First-principles data

| formula | space group | system | experimental value | theory | remark | result |
|---|---|---|---|---|---|---|
| SrMnTeO6 | P312, no. 149 | - | - | DFT (r2SCAN) | - | harmonic mean of the directional hole effective masses 2.807 m0; arithmetic mean of the Voigt and Reuss shear moduli 53.67 GPa; Young's modulus (Voigt–Reuss–Hill average) 138.5 GPa; c11 244.7 GPa; c12 105.9 GPa; c13 59.19 GPa |
| dicesium uranyl tetrachloride (Cs2UO2Cl4) | C2/m, no. 12 | biaxial ε∥ = +1.5%, (010) plane | - | PET-OMat-S+D3(BJ) (machine-learned potential) | - | strain energy 1.011 meV/atom; half-trace of the in-plane stress tensor (compression negative) 0.372 GPa |
| CoNbO3 (cobalt niobium oxide) | R-3, no. 148 | - | - | WC | not the ground state | highest spin magnetic moment among all atomic sites 1.980 μB |
| W3Mo2 | Fmmm | +0.75% uniaxial strain along [001] | - | DFT (r2SCAN) | - | average DOS within approximately ±0.2 eV of the Fermi level 0.474 states/eV per atom; uniaxial stress (tension positive) 2.678 GPa |
| Ba-Rh-Zn compound Ba2Rh2Zn | R-3m, no. 166 | under biaxial strain of +1.6% in the (10-10) plane, other dimensions fixed | - | PET-OMat-S (machine-learned potential) | - | strain energy 1.810 meV/atom; half-trace of the in-plane stress tensor (compression negative) 0.462 GPa |
| Ba2FeCuO4 (barium iron copper oxide) | C2/m, no. 12 | at 4.5 GPa | - | hybrid DFT (HSE06) | - | magnetic moment per atom 0.00 μB/atom |
| Ti-V-Mo compound Ti2V3Mo | R-3m, no. 166 | - | - | HSEsol | without LO-TO splitting | highest phonon wavenumber at q = 0 (without LO–TO splitting) 368 cm-1 |
| Sr-Mg-Ag compound SrMg2Ag4 | I4/mmm, no. 139 | uniaxially strained by +2% along [110] | - | DFT-PBEsol | - | strain energy 1.850 meV/atom; uniaxial stress (tension positive) 1.457 GPa |
| WMn2AlB4 (tungsten manganese aluminum boride) | Pmmm, no. 47 | - | - | DFT-PBEsol | - | volume per atom 9.1 Å^3/atom |
| inverse Heusler Mn2CoAl | F-43m, no. 216 | - | saturation moment per atom = 0.515 μB (polycrystal, 5 K, SQUID VSM magnetisation) | DFT-PBEsol | doubtful | magnetic moment per atom 0.50 μB/atom |
| Cs2HfO3 (cesium hafnium oxide) | Cmce, no. 64 | - | - | DFT-PBEsol | - | lowest zone-centre optic mode frequency (negative when imaginary) 22.19 cm-1; relative permittivity εr (electronic contribution, averaged over directions) 3.165; polarization-averaged long-wavelength refractive index 1.779 |
| CrCo2PdN (chromium cobalt palladium nitride) | P4/mmm, no. 123 | - | - | BEEF-vdW | - | calculated band gap 0.00 eV |